First-principles data

CdHg2Te3 (Pm)
functional: r²SCANh+SOC
calculated widest gap near the Fermi level: 0.209 eV
calculated gap between filled and empty levels: 0.209 eV

In3Al2P3As2 (Imm2), In_As^× (next to 4 In), 30 atoms/cell
functional: HSE06 hybrid DFT
calculated widest gap near the Fermi level: 0.478 eV
calculated gap between filled and empty levels: 0.000 eV

rutile GeO2 (P4_2/mnm)
functional: optB88-vdW
calculated widest gap near the Fermi level: 0.559 eV
calculated gap between filled and empty levels: 0.559 eV
experimental value: band gap = 4.68 eV (rutile, 10 K, optical absorption)

CdZn2Se2Te (Cm), S_Se (next to 4 Zn), 1/12 substitution
functional: HSE06 hybrid DFT
calculated widest gap near the Fermi level: 1.790 eV
calculated gap between filled and empty levels: 1.790 eV

NaTl3Cu4Te2O12 (C2/m), Ag substituting for Cu, 1 in 8
functional: DFT (PBEsol)
remark: not the ground state; doubtful
calculated widest gap near the Fermi level: 0.351 eV

K2Ag2TiS4 (C222)
functional: HSE06 hybrid DFT
calculated widest gap near the Fermi level: 2.472 eV
calculated gap between filled and empty levels: 2.472 eV

SnGe7Se7Te (Pm), Ge_Se^× (site 2 of 7), 32 atoms/cell
functional: HSE06 hybrid DFT
calculated widest gap near the Fermi level: 0.395 eV
calculated gap between filled and empty levels: 0.395 eV

W3MoSe4Te4 (P-6m2), Se_Mo^×, 48 atoms/cell
functional: HSE06 hybrid DFT
calculated widest gap near the Fermi level: 0.328 eV
calculated gap between filled and empty levels: 0.283 eV
net spin moment of the cell: 0.001 μB
largest spin moment on one atom: 0.010 μB

GaS (R-3m)
functional: HISS
calculated widest gap near the Fermi level: 2.719 eV
calculated gap between filled and empty levels: 2.719 eV
experimental value: GaS (3-layer polytype, R-3m): band gap = 2.55 eV (film, room-temperature photoluminescence)

Sr3SiO5 (P4/ncc), Bi_Sr (6-fold site), 1/12 substitution
functional: DFT (PBEsol)
calculated widest gap near the Fermi level: 1.915 eV
calculated gap between filled and empty levels: 0.589 eV

Cu2SnCl6, V_Cu^× in a sheet, 36 atoms/cell
functional: vdW-DF2
calculated widest gap near the Fermi level: 0.927 eV
calculated gap between filled and empty levels: 0.000 eV

alpha-PbO2-type SnO2 (Pbcn), Si_O, 1/16 substitution
functional: HSE06 hybrid DFT
remark: doubtful
calculated widest gap near the Fermi level: 1.217 eV
experimental value: SnO2 (Pbcn): band gap = 3.74 eV (film, optical transmission)

Zn3V2O8 (Cmce), Hg_Zn (site 2 of 2), 1/6 substitution
functional: DFT (PBEsol)
calculated widest gap near the Fermi level: 2.364 eV
calculated gap between filled and empty levels: 2.364 eV
experimental value: undoped Zn3V2O8 (Cmce): band gap = 2.96 eV (powder, UV-vis absorption edge with integrating sphere)

Ba3NiSb2O9 (P-3m1), V_Sb^×, 30 atoms/cell
functional: r²SCAN+rVV10
remark: doubtful: the run may have ended in a false, metastable or unconverged electronic or spin state
calculated widest gap near the Fermi level: 0.785 eV

ordered In0.4Al0.6P (Cm)
functional: r2SCAN meta-GGA
calculated widest gap near the Fermi level: 1.858 eV
calculated gap between filled and empty levels: 1.858 eV

KNaHg2Br6 (R-3), neutral Na vacancy, 40-atom cell
functional: AM05
calculated widest gap near the Fermi level: 2.172 eV
calculated gap between filled and empty levels: 0.000 eV